DFT results

Q: What does DFT (PBEsol) give for monoclinic FeKSe2 (C2/c)?
A: The max. atomic spin moment ms is 2.625 μ_B.
Experimentally, it has an ordered moment of 3 μB (powder, for Fe, neutron diffraction).

Task: estimate the DFT-LDA result for perovskite RbMnF3 (Pm-3m).
Answer: max. atomic spin moment ms 4.782 μ_B

Q: What does rev-vdW-DF2 give for a neutral vacancy on the N sublattice (VN) in tetragonal rhenium nitride tetrachloride (ReNCl4) (I4) (24-atom simulation cell)?
A: The max. atomic spin moment ms is 0.958 μ_B.

Q: What does HSE06@PBE give for rhombohedral MoRb4SeS3 (R3m)?
A: The max. atomic spin moment ms is 1.363 μ_B.

Task: estimate the DFT (PBEsol) result for Eu3Ni4In4 (I-43m).
Answer: max. atomic spin moment ms 6.563 μ_B

Q: What does PBE+U give for the 1T-MnLi2O2 (0001) surface (20.9 Å thin film)?
A: The max. atomic spin moment ms is 4.494 μ_B.

Task: estimate the r2SCAN meta-GGA result for cubic cesium hexachlororhenate(IV) (Cs2ReCl6) (Fm-3m).
Answer: max. atomic spin moment ms 2.485 μ_B

Task: estimate the LDA+U result for calcite-type cobaltous carbonate (remark: not the ground state).
Answer: max. atomic spin moment ms 2.638 μ_B

Q: What does r2SCAN meta-GGA give for cubic ScHo3N4 (Pm-3m) (remark: not the ground state)?
A: The max. atomic spin moment ms is 3.935 μ_B.

Q: What does PBE+U give for orthorhombic MnNa2Cl4 (Pbam)?
A: The max. atomic spin moment ms is 4.636 μ_B.

Q: What does r²SCAN+D3(BJ) give for cubic TlMoCs2F6 (Fm-3m)?
A: The max. atomic spin moment ms is 1.706 μ_B.

Task: estimate the vdW-DF-C09 result for a neutral S-on-W antisite defect (SW) in trigonal ordered W0.5Mo0.5S0.5Se1.5 (P3m1) (24-atom simulation cell).
Answer: max. atomic spin moment ms 0.000 μ_B